DFT results

Within GFN1-xTB (tight binding), rhombohedral SnSiGe₂ (space group R3m, rhombohedral) (under 0.5 GPa pressure) is found to have a volume of 25.2 A^3/atom.

monoclinic FeCo₂Pt₆Ni₃ intermetallic (space group C2/m, monoclinic) was studied in DFT-PBEsol, where its volume equals 13.0 A^3/atom.

CaVBr5Cl (space group P1) was studied in r2SCAN+rVV10, where its volume equals 29.5 A^3/atom.

tetragonal TaCuPtPd intermetallic (space group I4̄m2, tetragonal) was studied in optPBE-vdW, where its volume equals 15.2 A^3/atom.

tetragonal yttrium silver germanide (YAg₃Ge) (space group P4mm, tetragonal) was studied in AM05, where its volume equals 19.8 A^3/atom.

Within PET-OMat-S (machine-learned potential), tetragonal scandium gold tin germanide (Sc₂Au₂SnGe) (space group P4̄m2, tetragonal) is found to have a volume of 21.9 A^3/atom.

orthorhombic Ti₂W₂CN₃ (space group Pmm2, orthorhombic) was studied in DFT-r2SCAN, where its volume equals 10.1 A^3/atom.

triclinic RbMgAsBrCl₅ (space group P1, triclinic) was studied in BEEF-vdW, where its volume equals 31.7 A^3/atom.

Within DFT-PBEsol, rhombohedral AlB₄Sb₅ (space group R3m, rhombohedral) is found to have a volume of 19.7 A^3/atom.

Within PET-OMat-S (machine-learned potential), HfTiGe4 (space group Amm2) (+2.4% biaxial strain in the (001) plane) is found to have a volume of 17.7 A^3/atom.

monoclinic PdTeO₃ (space group P2₁/m, monoclinic) was studied in r2SCAN+rVV10, where its volume equals 15.1 A^3/atom.

Ti2Au (space group I4/mmm) was studied in DFT-r2SCAN, where its volume equals 17.0 A^3/atom.

orthorhombic Cu₂HgSnS₂Te₂ (space group Fmm2, orthorhombic) was studied in DFT-r2SCAN, where its volume equals 25.6 A^3/atom.

rhombohedral rubidium potassium copper arsenide (RbK₂Cu₃As₂) (space group R3̄m, rhombohedral) was studied in r2SCAN+D4, where its volume equals 24.6 A^3/atom.

trigonal GeAl₂ZrO₆ (space group P3̄m1, trigonal) was studied in DFT-PBEsol, where its volume equals 11.2 A^3/atom.

IrNiIn4 (space group P4/mmm) was studied in AM05, where its volume equals 20.2 A^3/atom.

Within DFT-r2SCAN, B2Al4P5As (space group P3m1) (+0.75% biaxial strain in the (0001) plane) is found to have a volume of 18.2 A^3/atom.

Within DFT-PBEsol, trigonal indium gallium phosphide (InGaP₂) (space group P3m1, trigonal) (under 0.5 GPa pressure) is found to have a volume of 22.5 A^3/atom.

Within SevenNet-0+D3(BJ) (machine-learned potential), tetragonal AuBS₂ (space group I4̄2d, tetragonal) is found to have a volume of 15.4 A^3/atom.

Within DFT (LDA), tetragonal Zn₂GeO₄ (space group I4̄2m, tetragonal) is found to have a volume of 12.6 A^3/atom. Experimentally, Zn2GeO4 (R-3) has a volume of 13.41 Å³/atom (diffraction).

Within MS1, Sc3Pt2Mg (space group P4/mmm) is found to have a volume of 19.4 A^3/atom.

monoclinic Rb₃Cr₃SeS₅ (space group Cm, monoclinic) was studied in DFT-r2SCAN, where its volume equals 22.2 A^3/atom.

AuSbS2 (space group P-1) was studied in DFT-r2SCAN, where its volume equals 27.6 A^3/atom.

Within DFT-HSE06, Cd2HgZnS4 (space group Pmm2) is found to have a volume of 24.1 A^3/atom.

Within r2SCAN+rVV10, tetragonal niobium sulfide (Nb₂S) (space group P4/nmm, tetragonal) is found to have a volume of 17.1 A^3/atom.

tetragonal In₃BN₂P₂ (space group P4̄m2, tetragonal) was studied in r2SCAN+SOC, where its volume equals 16.8 A^3/atom.

Within SevenNet-l3i5 (machine-learned potential), tetragonal indium gallium nitride (In₂Ga₃N₅) (space group I4̄m2, tetragonal) is found to have a volume of 13.4 A^3/atom.

monoclinic NbIr intermetallic (space group P2/m, monoclinic) was studied in PET-OMat-S (machine-learned potential), where its volume equals 16.3 A^3/atom. Experiment gives NbIr (P4/mmm) a volume of 15.68 Å³/atom (diffraction).

Within rev-vdW-DF2, tetragonal VPd₂Au intermetallic (space group P4/mmm, tetragonal) is found to have a volume of 15.2 A^3/atom.

rhombohedral zinc scandium sulfide (ZnScS₂) (space group R3̄m, rhombohedral) was studied in BEEF-vdW, where its volume equals 18.7 A^3/atom.

Within HISS, hexagonal lanthanum silver oxide (LaAgO₂) (space group P6₃/mmc, hexagonal) is found to have a volume of 19.4 A^3/atom.

Within SevenNet-l3i5 (machine-learned potential), Zn2TiGeO6 (space group R3) is found to have a volume of 10.3 A^3/atom.